Calculations on rhombohedral Ta₃Hf₂C₅ (R3̄m, No. 166) with GGA-PBEsol yield a density of electronic states g(E) within roughly 0.4 eV on either side of the Fermi level of 0.268 states/eV per atom.

With r²SCAN+D3(BJ)-ATM, we obtain for a sheet of Ga2TeSe (R3m) (1 layer) a calculated energy gap of 1.74 eV. When GaTe0.5Se0.5 (alloy, monoclinic, C2/m) is measured, the band gap is 1.8 eV (nanostructure, photoluminescence).